DFT results

| Formula | Symmetry | System | Method | Remark | Result | expt. |
|---|---|---|---|---|---|---|
| AlBN2 | P3m1 | (0001) biaxial strain, ε = -1.5% | HSE06@PBE | - | computed energy gap 5.1 eV | - |
| NbS8TaW2 | P1 | - | GFN1-xTB (tight binding) | - | computed energy gap 0.0 eV | - |
| Ba2O6PdW | Fm-3m | - | DFT-PBEsol | - | density of electronic states g(E) within roughly 0.2 eV on either side of the Fermi level 0.310 states/eV per atom; elastic stiffness coefficient c11 140.3 GPa; elastic stiffness coefficient c12 145.9 GPa; elastic stiffness coefficient c44 51.54 GPa; Hill shear modulus 17.10 GPa; polycrystalline Young's modulus (Hill) 49.43 GPa | - |
| AlMoCo4 | F-43m | - | DFT-PBEsol | - | magnetic moment 0.1 μB per atom | - |
| HgS2Zn | P63mc | - | DFT-PBEsol | without LO-TO splitting | top zone-centre optical mode 329 cm-1 | - |
| Al3B2N6Sc | P3m1 | - | DFT-PBE | doubtful: the result may have an error that comes from the set-up or the analysis | electron effective mass 1.86 m_0 | - |
| WMo3N2 | P-4m2 | P-4m2 order with 50% unlike pairs | DFT-r2SCAN | - | mean atomic volume 12 A^3/atom | - |
| TaTi | Cmmm | ε_[100] = +2.4%, uniaxial | PBEsol+SOC | - | density of electronic states g(E) within roughly 0.2 eV on either side of the Fermi level 1.819 states/eV per atom; mean magnitude of the group velocity on the Fermi surface 3.317 10⁵ m/s | - |
| Cd4HgTe5 | Imm2 | - | Stillinger-Weber (force field) | - | lowest zone-centre optic mode frequency (negative when imaginary) 39.80 cm-1 | - |
| Si2N2O | Cmc21 | -1% biaxial strain in the (010) plane | DFT-PBEsol | without LO-TO splitting | top zone-centre optical mode 1066 cm-1 | - |
| CaCdISb | Pmm2 | external pressure of 1 GPa | GLLB-SC | doubtful | directionally averaged hole effective mass (harmonic mean) 2.106 m_0 | - |
| HfNbN2 | P-6m2 | - | DFT-r2SCAN | - | mean atomic volume 11 A^3/atom | - |
| Co3PtSi4 | R3 | - | PET-OMat-S (machine-learned potential) | - | elastic stiffness coefficient c44 70.67 GPa | - |
| ScCu2AlO4 | C2/m | - | SevenNet-l3i5+D3(BJ) (machine-learned potential) | - | lowest zone-centre optic mode frequency (negative when imaginary) 97.83 cm-1 | - |
| C4HfNb2Ti | C2/m | ε_biax = +2.4% in the (001) plane, all other strains zero | MACE-MPA-0 (machine-learned potential) | - | E_strain 27.65 meV per atom; mean in-plane stress (negative in compression) 15.32 GPa | - |
| GeTe | P63/mmc | - | optB88-vdW | - | bulk modulus B 47 GPa | GeTe (R3m): bulk modulus = 36.7 GPa (resonant ultrasound spectroscopy at room temperature) |
| BaCaHf2O6 | P4/mmm | - | DFT-PBE | doubtful | directionally averaged hole effective mass (harmonic mean) 1.205 m_0 | - |
| Ta2NbCo9 | P4/mmm | at 15 GPa | DFT-PBE | - | mean atomic volume 11 A^3/atom | - |
| wurtzite GeSi | - | (11-20) biaxial strain, ε = -1.2% | PET-OMAD-S (machine-learned potential) | without LO-TO splitting | top zone-centre optical mode 406 cm-1 | Si0.5Ge0.5 (diamond-type random alloy, Fd-3m): highest zone-centre phonon = 490 cm⁻¹ (film, 300 K, Raman scattering) |
| Se4SnV | - | 2D sheet, εxx = +2%, other strain components zero, x ∥ shortest lattice vector | DFT (LDA) | - | computed energy gap 0.0 eV | - |
| Pb2SnTiO6 | P4/mmm | - | PBE0 | - | computed minimum direct band gap 3.783 eV | - |
| wurtzite AsGa | P63mc | external pressure of 1 GPa | GFN1-xTB (tight binding) | without LO-TO splitting | top zone-centre optical mode 224 cm-1 | AsGa (P63mc): highest zone-centre phonon = 267 cm⁻¹ (nanostructure, Raman scattering at room temperature) |
| Ge6SiSn5 | P3m1 | (11-20) biaxial strain, ε = +2% | DFT-PBEsol | - | mean atomic volume 28 A^3/atom | - |
| GeN2OSi | Cm | ε_[010] = +3%, uniaxial | DFT (LDA) | - | electron effective mass 0.58 m_0 | - |
| CdCu2O4Sn | P-3m1 | external pressure of 4 GPa | DFT-r2SCAN | - | magnetic moment 0.1 μB per atom | - |
| Ti5RuAlC3 | R3m | +3% uniaxial strain along [0001] | PW91 | - | density of electronic states g(E) within roughly 0.2 eV on either side of the Fermi level 0.459 states/eV per atom | - |
| SiC | P-6m2 | - | DFT-HSE06 | - | computed energy gap 2.6 eV | SiC (4H, P63mc): band gap = 3.27 eV |
| CdHgSeTe | R3m | - | DFT-PBE | - | lowest zone-centre optic mode frequency (negative when imaginary) 25.97 cm-1 | - |
| In2Ga3P5 | R3m | - | PET-MAD-S 1.6 (machine-learned potential) | - | mean atomic volume 22 A^3/atom | - |
| ClO4Rb | F-43m | - | DFT-PBE | - | mean atomic volume 20 A^3/atom | volume = 18.65 Å³/atom (diffraction) |
| OZr3 | P6322 | - | DFT-r2SCAN | - | density of electronic states g(E) within roughly 0.2 eV on either side of the Fermi level 0.630 states/eV per atom | - |
| Cl2IK3 | P-6m2 | external pressure of 2 GPa | DFT (LDA) | without LO-TO splitting | top zone-centre optical mode 218 cm-1 | - |